hybrid DFT (HSE06) run on HfPdSi (Pnma) finished: calculated band gap = 0.00 eV
GW (G0W0@PBE) run on zinc-blende BAs, (111) biaxial strain, ε = -0.8% finished: calculated band gap = 1.72 eV [experimental value: unstrained BAs (cubic (zinc blende), F-43m): band gap 1.82 eV (single crystal, 300 K, UV-visible absorption)]
mBJ run on SrMoS4 (I41/a) finished: calculated band gap = 1.18 eV
hybrid DFT (HSE06) run on half-Heusler LiMgP finished: calculated band gap = 2.16 eV [experimental value: band gap 2.3 eV (cubic MgAgAs type (C1b, half-Heusler), powder, 300 K, UV-Vis diffuse reflectance)]
PW91 run on B2 CoAl (Pm-3m), at a pressure of 5 GPa finished: calculated band gap = 0.00 eV [experimental value: CoAl (Pm-3m) at ambient pressure: band gap 0 eV (metallic, no gap)]
DFT (r2SCAN) run on TaHfWC3 (I4mm) finished: calculated band gap = 0.00 eV
PBE0 run on cubic diamond (C), +1.6% strain along [001], no Poisson relaxation finished: calculated band gap = 5.82 eV [experimental value: unstrained C (diamond, Fd-3m): band gap 5.6 eV]
DFT (r2SCAN) run on ZrVC (R3m) finished: calculated band gap = 0.00 eV
HSEsol run on B1 MgO, at a pressure of 6 GPa finished: calculated band gap = 6.79 eV [experimental value: MgO (Fm-3m) at ambient pressure: band gap 7.83 eV]
hybrid DFT (HSE06) run on InGa3As4 (P-4m2) finished: calculated band gap = 0.77 eV [experimental value: In0.25Ga0.75As (alloy, F-43m): band gap 1.18 eV (film, strained on GaAs, optical measurement)]
GW (G0W0@PBE) run on Mg2Si (Fm-3m) finished: calculated band gap = 0.54 eV [experimental value: band gap 0.78 eV (optical indirect gap)]
optB86b-vdW run on Ru2AlSi (P4/mmm), superlattice period 1 + 1 finished: calculated band gap = 0.00 eV
DFT-PBEsol run on W3Ni (Pm-3m) finished: calculated band gap = 0.00 eV
DFT-PBEsol run on CsCl-type CsI finished: calculated band gap = 3.85 eV [experimental value: band gap 6.14 eV (at 9 K, by three-photon spectroscopy, on a single crystal)]
GFN1-xTB (tight binding) run on beta-AgI finished: calculated band gap = 2.67 eV [experimental value: band gap 2.8 eV (wurtzite, 300 K)]
HSE06@PBE run on defect chalcopyrite ZnGa2Te4 (I-4) finished: calculated band gap = 1.58 eV [experimental value: band gap 1.35 eV (defect chalcopyrite, 298 K, structure uncertain)]